| Compound | Space group | Case | Method | Remark | Theoretical band gap [eV] | experiment |
|---|---|---|---|---|---|---|
| Ag2HgSiSe3Te | No. 8 | ε_biax = +0.75% in the (010) plane | LDA | - | 0.00 | - |
| Cu3Sn | No. 139 | - | r²SCAN+SOC | - | 0.00 | Cu3Sn (Cmcm): band gap = 0 eV (metallic, no gap) |
| CoNi4Au3 | Cmmm | - | TASK | - | 0.00 | - |
| ZrV6Mn2 | No. 12 | - | rMS-RPBEl | - | 0.00 | - |
| Cu2C2N2SeS | No. 6 | - | SCAN0 | - | 4.01 | - |
| ZnP2 | No. 160 | ε_biax = +1% in the (11-20) plane | LDA | - | 0.00 | unstrained ZnP2 (β): band gap = 1.6 eV (single crystal, direct, forbidden transition, E perpendicular to c, optical absorption) |
| CrRh2Te4 | No. 12 | ε_biax = -3% in the (100) plane | HSE06 | - | 0.00 | - |
| La3Ru2Al3 | No. 12 | - | HSE03 | - | 0.00 | - |
| Rb2Si2Se5 | No. 15 | - | HSE06 | - | 3.51 | - |
| PuTe | No. 221 | - | HSE06 | - | 0.00 | - |
| Zr8Co4SnSb3 | No. 8 | - | HSE06 | - | 0.00 | - |
| Bi4Sc4Se8TeS3 | No. 6 | constrained to the Bi4As4Se8TeS3 lattice | r²SCAN0 | - | 2.03 | - |
| Sc6ZrNb | Pmm2 | - | SOGGA11 | - | 0.00 | - |
| SrO | No. 194 | ε_biax = -1% in the (11-20) plane | HSE06 | - | 4.49 | unstrained SrO (Fm-3m): band gap = 6.0 eV |
| MnFePtCo | No. 44 | uniaxial strain ∥ [100]: -3.6% | HSE06 | doubtful: it relaxed to a cell whose proportions differ from the given one's by over 8% | 0.00 | - |
| Tl2CrFCl3 | No. 71 | - | HSE06 | - | 1.53 | - |
| B2 FeAl | - | +4.5% shear deformation between [001] and [110] | HSE06 | - | 0.00 | unstrained FeAl (Pm-3m): band gap = 0 eV (metallic, no gap) |
| TiRh | No. 123 | - | GW (G0W0 from PBE) | - | 0.00 | TiRh (phase not stated): band gap = 0 eV (a metal, no gap) |
| Cd3STe2 | P1 | - | HSE06 | - | 0.96 | - |
| MgCdHgS3 | C222 | - | HSE06 | - | 2.09 | - |
| YIn2AlN4 | No. 12 | constrained to the YSc2AlN4 lattice | PBEsol | - | 1.32 | - |
| Ba2FePbO6 | Fm-3m | at 9 GPa | PBEsol+U | not the ground state | 0.00 | - |
| Rh | Fm-3m | - | N12-SX | - | 0.00 | band gap = 0 eV (a metal, no gap) |
| AsNi2GaO6 | No. 146 | - | HSE06 | - | 3.13 | - |
| pyrite-type PtN2 | - | +1.6% (001) biaxial strain, out-of-plane dimension fixed | HSE06 | - | 2.31 | - |
| ScPd2Ga | No. 63 | - | HSE06 | - | 0.00 | - |
| Ga4B3N7 | R3m | - | HSE06 | - | 4.05 | - |
| Sr2CuCrO3S | No. 59 | FM configuration | PBEsol | doubtful: the gap is so narrow that the bands may be crossed or inverted | 0.10 | - |
| FeRhNi6 | No. 69 | - | PBEsol | - | 0.00 | - |
| PdNi5Te6Se2 | R3m | at 0.5 GPa | PBEsol+DMFT | - | 0.00 | - |
| RhRu7 | P-6m2 | at 10 GPa | TPSS | - | 0.00 | - |
| Cs2Ag2HfS4 | C222 | on the lattice of Cs2Na2HfS4 | GW (G0W0 from HSE06) | - | 3.31 | - |